DFT results

Calculations on a (100) slab of orthorhombic HfPtGe<sub>2</sub> (Pmn2<sub>1</sub>) (5.8 Å film) with DFT-PBE (remark: doubtful) yield a N(E) within ~0.2 eV of E<sub>F</sub> of 0.324 states/eV per atom.

Calculations on the (11-20) surface of CoNiCu (P3m1) (3.7 Å film) with RPBE (remark: doubtful: it includes the strain energy of another functional's geometry) yield a surface formation energy of 2.13 J m-2.

In the lab, InSn (phase not stated) shows a band gap of 0 eV (a metal, no gap). With DFT-PBEsol, we obtain for cubic InSn (Pm-3m) a calculated energy gap of 0.00 eV.

Calculations on rhombohedral ZnSnCTe (R3m) with MACE-MPA-0 (machine-learned potential) yield an elastic tensor component C<sub>44</sub> of 8.61 GPa.

With DFT-PBE, we obtain for In2PAs (P-4m2) a length of lattice vector a of 4.292 Å and a cell length c of 6.072 Å.

Calculations on a (111) slab of L12 WCo<sub>3</sub> (4.1 Å film) with DFT-PBE yield a N(E) within ~0.2 eV of E<sub>F</sub> of 1.186 states/eV per atom, a spin polarization near the Fermi level of -63.44 % and a maximum spin magnetic moment on a single atom of 0.862 μ_B.

Calculations on a neutral vacant Cl site in hexagonal lanthanum chloride (P6<sub>3</sub>/m) (24-atom cell, La-rich) with DFT-PBE (remark: doubtful: it includes the strain energy of another functional's geometry) yield a defect formation energy of 0.58 eV.

With DFT-HSE06, we obtain for a (010) slab of monoclinic Ge<sub>2</sub>SiC<sub>3</sub> (Cm) (6.4 Å film) an ionization potential (IP) of 5.01 eV.

With DFT-PBE, we obtain for a neutral vacant N site in orthorhombic HfZr<sub>2</sub>CN<sub>2</sub> (Immm) (30-atom cell) a mean outward relaxation of the nearest neighbours around the defect of 0.070 Å and a maximum displacement of a host atom from its unrelaxed position of 0.082 Å.

With PBE+D3(BJ), we obtain for a neutral native Hf interstitial in trigonal HfAsI (P3m1) (under -1% of biaxial strain in the (0001) plane (on the ordered crystal's own axes), 27-atom cell) (remark: doubtful) a cell spin magnetic moment of 0.150 μ_B and a maximum spin magnetic moment on a single atom of 0.015 μ_B.

Calculations on monoclinic K<sub>2</sub>Ag<sub>4</sub>Cl<sub>4</sub>IBr (Pm) with DFT-PBEsol yield a cell volume per atom of 29.0 A^3/atom.

Calculations on a (110) slab of orthorhombic Li<sub>3</sub>PS<sub>2</sub>Se<sub>2</sub> (Fmm2) (8.7 Å film) with DFT-PBE yield an ionization potential (IP) of 5.91 eV.

With DFT (LDA), we obtain for the (001) surface of rock-salt TiN (Fm-3m) (10.4 Å film) a ⟨d<sub>NN</sub>⟩ of 2.044 Å, a film thickness measured between the outermost atomic centers of 8.456 Å and a minimum atomic pair distance r<sub>min</sub> of 1.977 Å.

Calculations on a (001) slab of cubic ruthenium diselenide (Pa-3) (11.9 Å film) with DFT-PBEsol yield a surface formation energy of 1.19 J m-2.

With DFT-PBE, we obtain for a (001) slab of B20 PtAl (4.9 Å film) a ⟨d<sub>NN</sub>⟩ of 2.522 Å, a film thickness measured between the outermost atomic centers of 3.119 Å and a minimum atomic pair distance r<sub>min</sub> of 2.500 Å.

Calculations on trigonal Cd<sub>8</sub>TeSe<sub>7</sub> (P3m1) with PW91 (remark: doubtful: it includes the strain energy of another functional's geometry) yield a ΔE<sub>f</sub> of -0.61 eV per atom.

Experimentally, bulk Si (4-layer polytype, P63/mmc) has a band gap of 1.2 eV (optical transmission). With PBE0@PBE, we obtain for a (11-20) slab of lonsdaleite silicon (3.8 Å film, hydrogen-capped) a calculated energy gap of 4.54 eV.

With DFT (LDA), we obtain for a two-dimensional (2D) nanosheet of tetragonal Fe<sub>2</sub>SSe (P4mm) (3 layers) (remark: doubtful) a N(E) within ~0.2 eV of E<sub>F</sub> of 0.632 states/eV per atom.

Calculations on a neutral As vacancy in K4BePAs (R3m) (28-atom cell) with DFT-PBE (remark: doubtful: the moment doesn't fit the electron count, so bands are partly filled on this k-mesh) yield a cell spin magnetic moment of 0.751 μ_B and a maximum spin magnetic moment on a single atom of 0.019 μ_B.

Calculations on triclinic Cs<sub>2</sub>Zn<sub>2</sub>B<sub>2</sub>AsP<sub>3</sub>O<sub>16</sub> (P1) with DFT (LDA) yield an electron effective mass of 0.70 mₑ.

Calculations on a (100) slab of tetragonal SnSi<sub>4</sub>C<sub>3</sub>Ge<sub>2</sub> (I-4m2) (3.5 Å film) with PET-OMat-S (machine-learned potential) yield a surface formation energy of 0.78 J m-2.

With DFT-PBEsol, we obtain for a neutral Pb vacancy (next to 4 C) in Pb4C3Ge (P-4m2) (32-atom cell, from the pure elements) a defect formation energy of 3.93 eV.

With DFT-r2SCAN, we obtain for a (010) slab of monoclinic Ag<sub>2</sub>CuSn (P2<sub>1</sub>/m) (7.0 Å film) an E<sub>vac</sub> − E<sub>F</sub> of 4.47 eV.

With DFT-PBE, we obtain for a neutral Cd vacancy in Cd2SnSe3 (P-3m1) (24-atom cell) a N(E) within ~0.4 eV of E<sub>F</sub> of 0.206 states/eV per atom.